Computed values

Within r2SCAN, Lu5Ge3 (space group Pnma) (elements: metals) is found to have an energy of the cheapest swap of two unlike atoms of 3.69 eV.
Within r2SCAN, the (311) Mo2ReAl surface (space group Fm-3m) is found to have a work function of 4.34 eV.
Within r2SCAN, V2GaC (space group P63/mmc) is found to have a volume of 11.8 Å³ per atom.
When Si (Fd-3m) is measured, the volume is 20.02 Å³/atom (300 K, diffraction). Within r2SCAN, hexagonal diamond Si (space group P6_3/mmc) is found to have a volume of 20.1 Å³ per atom.
The (331) surface of Heusler Co2NbAl (space group Fm-3m) was studied in r2SCAN, where its work function equals 4.40 eV.
The (001) surface of Ba2La7As3Se6 (space group I4/mmm) was studied in r2SCAN, where its work function equals 1.44 eV.
CsCl-type RbI was studied in TDDFT on the F centre (PBE0, in an embedded cluster), where its mean energy of the F centre's absorption band by TDDFT equals 1.97 eV, its photon energy of the lowest part of the F centre's band by TDDFT equals 1.97 eV and its splitting of the F centre's band by TDDFT equals 0.00 eV.
Within r2SCAN, Ta5Zn (space group P21/m) is found to have a net moment of 0.00 μB per atom.
Within the study of doping limits (r2SCAN, against HSE06's band edges), B3AsP2 (space group P3m1) is found to have a p-type doping limit above the valence-band top of -1.39 eV and a n-type doping limit below the conduction-band bottom of -0.04 eV.
Within r2SCAN, the (112) surface of BaO (space group I41md) (remark: may be polar) is found to have a surface energy of 0.67 J/m².
CuHgZnAlTe4 (space group I-4) was studied in r2SCAN+rVV10, where its net moment equals 0.00 μB per atom.
Ba12Ga3AlTe2O24 (space group Amm2) was studied in r2SCAN+rVV10, where its shear modulus equals 40 GPa and its Young's modulus equals 105 GPa.
Within r2SCAN+rVV10, InSnNb2S4 (space group P-3m1) (no spin) is found to have a density of 5.48 g/cm³, a cohesive energy of 4.99 eV/atom and a states at Fermi level of 0.431 per eV per atom.
VSbO5 (space group Cc) was studied in r2SCAN+U, where its energy of formation equals -1.91 eV per atom.
A H_i center in Pt3InSn5 (space group Imm2) was studied in r2SCAN, where its binding energy of one added H atom equals -1.03 eV and its volume that one added H atom takes up equals 6.6 Å³.
the (010) RuOs2Te6 surface (space group Pbca) was studied in r2SCAN+rVV10, where its surface energy equals 1.26 J/m².
Within HSE06, Li2CaHf2N4 (space group R-3m) is found to have a computed least direct gap of 2.93 eV and a computed band gap with spin-orbit coupling of 1.99 eV.
Within r2SCAN, Ni9Pt (space group Cmmm) is found to have a surface energy of the lowest termination of the easiest face of 1.99 J/m², a work function of the lowest termination of the easiest face of 4.89 eV and a share of Pt in the easiest face as seen from above of 11 %.
Within r2SCAN, Ti3N2 (space group Fddd) is found to have a volume of 11.3 Å³ per atom.
Within vdW-DF3-opt2, Ba10Zr4TiS20 (space group I4/m) is found to have an energy of formation of -2.03 eV per atom.
Tl2OsO6 (space group P4_2/mnm) was studied in r2SCAN, where its bulk modulus equals 121 GPa.
Within r2SCAN, the (011) Zr6Ni7Sn6 surface (space group C222) is found to have a work function of 4.10 eV.
Within RPBE, the (101) LaNiGa surface (space group Pnma) is found to have an adsorption energy of whole N2 in RPBE of -0.43 eV.
Within r2SCAN+rVV10, Rb2KVSe3S (space group Pnma) is found to have an energy of formation of -1.30 eV per atom.
Within HSE06, LuHfTaO6 (space group P21/c) is found to have an electronic permittivity of 4.07, a lowest optical vibration at Γ of 53 cm⁻¹ and a highest vibration at Γ, with the longitudinal shift of 841 cm⁻¹.
Within r2SCAN, a v_Cu⁰ center in CuVS3 (space group C222_1) (Cu-rich) is found to have a defect formation energy of 1.65 eV.
Fe3CoAs8 (space group P2/m) was studied in r2SCAN, where its net moment equals 0.00 μB per atom.
Within r2SCAN+rVV10, the (01-13) Pt3CuAg2 surface (space group P-3m1) is found to have a surface energy of 1.86 J/m².
Within PET-MAD, on structures that it relaxed and DFT didn't, the (10-10) Li4CaZn surface (space group P-6m2) (remark: on the LiCa side of (10−10), next to Ca, Li and Zn) is found to have a barrier to splitting adsorbed N2 by a learned potential, which relaxed the structures of 1.35 eV, a transition-state energy for splitting N2 by a learned potential, which relaxed the structures of -0.84 eV and an energy of N2's fragments side by side by a learned potential, which relaxed the structures of -2.80 eV.
the (0001) Bi2MgO6 surface (space group P-31m) (slab: large) was studied in the study of adsorption in HSE06 (starting from r2SCAN's structures) (remark: at this coverage), where its adsorption energy of OH by HSE06 equals 2.82 eV.
Within r2SCAN+D4, La6(NH2)2As5 (space group P2_1/c) is found to have a density of 5.48 g/cm³, an energy above competing phases of 53 meV/atom and a states at Fermi level of 0.21 per eV per atom.
Within r2SCAN, PdAg2Se (space group Cmcm) is found to have an energy of formation of -0.16 eV per atom.